r2SCAN predicts that TaMn2B4 [Immm] has a ρ of 8.99 g/cm³, a formation energy with respect to competing phases of -13 meV/atom, a cohesive energy per atom of 6.20 eV atom⁻¹ and a DOS at the Fermi level of 0.24 per eV per atom. r2SCAN gives Mn4PtAu [P4/mmm] a ρ of 11.12 g/cm³, a formation energy with respect to competing phases of 19 meV/atom, a cohesive energy per atom of 4.11 eV atom⁻¹ and a DOS at the Fermi level of 0.57 per eV per atom. PBE predicts that barium fluorogermanate (BaGeF6) [R-3m] has a ρ of 2.43 g/cm³, a formation energy with respect to competing phases of 175 meV/atom and a cohesive energy per atom of 4.47 eV atom⁻¹. r2SCAN+U gives MnTi2O4 [I41/a] a maximum local magnetic moment of 4.06 Bohr magnetons, a saturation magnetization of 0.43 T and an energy advantage of parallel spin alignment over the best alternative arrangement of -19.7 meV per magnetic atom. r2SCAN gives Fe2AlSi [Fm-3m] a formation enthalpy of -0.25 eV atom⁻¹. PBE predicts that LiRh4Al8 [I4/mmm] has a net magnetization of 0.00 μB/atom. HSE06 predicts that BiAl(BO3)2 [C2] has a formation enthalpy of -2.36 eV atom⁻¹. HSE06 predicts that BaPbWO5 [C2/m] has a calculated lowest direct bandgap of 3.80 eV. r2SCAN predicts that Sc3Pt3Al2Si [P-62m] has an average volume per atom of 16.9 Å³ per atom. r2SCAN gives RaV2H6 [Fd-3m] a net magnetization of 0.00 μB/atom. r2SCAN gives CsCuZn2Se3 [P222_1] a net magnetization of 0.00 μB/atom. r2SCAN+U predicts that MnTi6TeO16 [Pmmm] has a formation enthalpy of -2.85 eV atom⁻¹. r2SCAN predicts that wurtzite-derived manganese germanium nitride has a max. AM spin splitting of 0.13 eV, an average AM spin splitting of 0.022 eV and an energy by which the lowest altermagnetic ordering is favored over its best non-AM competitor of 224.1 meV per magnetic atom. r2SCAN+U gives Li2Mn3F12 [Cmm2] (remark: the magnetic order is undecided) a net magnetization of 0.65 μB/atom. r2SCAN gives LuThPt2 [Pnma] a ρ of 14.61 g/cm³, a formation energy with respect to competing phases of -20 meV/atom, a cohesive energy per atom of 6.78 eV atom⁻¹ and a DOS at the Fermi level of 0.52 per eV per atom. r2SCAN predicts that Tl3NpF8 [I4/mmm] (remark: the magnetic order is undecided) has a maximum local magnetic moment of 1.84 Bohr magnetons, a saturation magnetization of 0.10 T and an energy advantage of parallel spin alignment over the best alternative arrangement of 0.0 meV per magnetic atom. r2SCAN+rVV10 gives ZnIn4P4S [R3m] an average volume per atom of 24.4 Å³ per atom. r2SCAN gives LiSn2N3 [Cmc2_1] an average volume per atom of 14.1 Å³ per atom. r2SCAN predicts that Fe6Co9Cu [P4/mmm] has a ρ of 8.53 g/cm³, a formation energy with respect to competing phases of 36 meV/atom, a cohesive energy per atom of 4.78 eV atom⁻¹ and a DOS at the Fermi level of 0.36 per eV per atom. When AgTaO3 (R3c) is measured, the volume is 12.10 Å³/atom (diffraction). r2SCAN+rVV10 predicts that silver tantalate (AgTaO3) [Cmcm] has an average volume per atom of 12.3 Å³ per atom. r2SCAN gives ThNiC [P42/mmc] a bulk modulus of 152 GPa. HSE06 predicts that stannite copper manganese tin selenide [I-42m] has a formation enthalpy of -0.57 eV atom⁻¹. PBE predicts that LaPtTe [Pnma] has a net magnetization of 0.00 μB/atom. r2SCAN+rVV10 gives Cs2SnSb2 [Ibam] an average volume per atom of 46.5 Å³ per atom. r2SCAN predicts that LaYSb [I4/mmm] (spin polarisation off) has a formation enthalpy of -1.01 eV atom⁻¹. r2SCAN gives SiO(SO4) [I2_12_12_1] a net magnetization of 0.00 μB/atom. G₀W₀@r2SCAN, before the exciton predicts that Sr2H3Br [P-3m1] has a calculated G₀W₀ quasiparticle gap (excitonic effects neglected) of 4.08 eV. r2SCAN predicts that RbNa(NO3)2 [P-6m2] has a net magnetization of 0.00 μB/atom. r2SCAN gives Cu2Ni3O5 [R-3m] a maximum local magnetic moment of 1.57 Bohr magnetons, a saturation magnetization of 0.00 T, a spin polarization ratio at the Fermi energy (absolute value) of 100 % and an energy advantage of parallel spin alignment over the best alternative arrangement of -60 meV per magnetic atom. DD-r2SCANH with spin-orbit coupling gives LiAs4O6Cl [R-3m] a calculated VBM–CBM gap of 4.55 eV. When KFeF4 (Pmn21) is measured, the volume is 15.11 Å³/atom (diffraction). PBE predicts that potassium tetrafluoroferrate(III) (KFeF4) [Pmm2] has an average volume per atom of 16.1 Å³ per atom. r2SCAN+U gives NaTiVO4 [P21] a calculated VBM–CBM gap of 1.27 eV.